Simulation summary

crystal  symmetry  system  functional  remark  result  measured
rock-salt rubidium hydride  -  (001) in-plane biaxial strain of +0.75%  vdW-DF-cx  without LO-TO splitting  highest phonon wavenumber at q = 0 (without LO–TO splitting) 441 cm^-1  -
GaIn₂P₃  Imm2, orthorhombic  under uniaxial strain of -0.8% in the [010] direction  PBEsol  -  calculated lowest direct bandgap 0.846 eV  -
B2 NiGa  Pm-3m  -  revTPSS  -  mean atomic volume 11.8 Å³ per atom  volume = 12.09 Å³/atom (diffraction)
thortveitite-type magnesium pyroarsenate  -  ε = +1.6% along [100], all other strain components zero  PBEsol  -  lowest zone-center optical phonon frequency (negative if imaginary) -82.63 cm^-1; mean clamped-ion dielectric constant 3.248; orientationally averaged refractive index in the long-wavelength limit 1.802  -
zinc aluminate spinel  -  under uniaxial strain of -2.4% in the [001] direction  rigid-ion Morse (force field)  -  strain energy 2.248 meV atom⁻¹; uniaxial stress σ (positive in tension) -3.119 GPa  -
Ga₂In₂Se₃Te  P3m1, trigonal  -  PBE+D3(BJ)  -  calculated lowest direct bandgap 0.194 eV  -
Ba₂Br₂CoS₂  I4/mmm, tetragonal  spin-restricted  PBE  -  calculated bandgap 0.00 eV  -
Ca₂IrO₄  Cmce, orthorhombic  -  r2SCAN  -  density ρ 6.268 g/cc; average distance from each atom to its closest neighbor 2.083 Å; cell length a 12.44 Å; b 5.348 Å; lattice constant c 5.358 Å; average distance from the Ir site to its 6 nearest neighbors 2.000 Å  -
Ba₂O₆TiZr  Fm3̄m, cubic  external pressure of 10 GPa  r2SCAN  doubtful  harmonic mean of the directional hole effective masses 1.202 m_0  -
Si₂TaZr  P2₁/m, monoclinic  -  RPBE  -  electronic density of states near the Fermi level (within about 0.2 eV) 0.456 states/eV per atom  -
CoFe₂Ni  I4/mmm, tetragonal  -  PBE  -  magnetic moment per atom 1.83 μB/atom  -
α-titanium nitride bromide  Pmmn, orthorhombic  (001) biaxial strain, ε_∥ = +1.5%, ε_⊥ = 0  LDA  doubtful: the result may have an error that comes from the set-up or the analysis  effective mass of electrons 0.21 m_0  -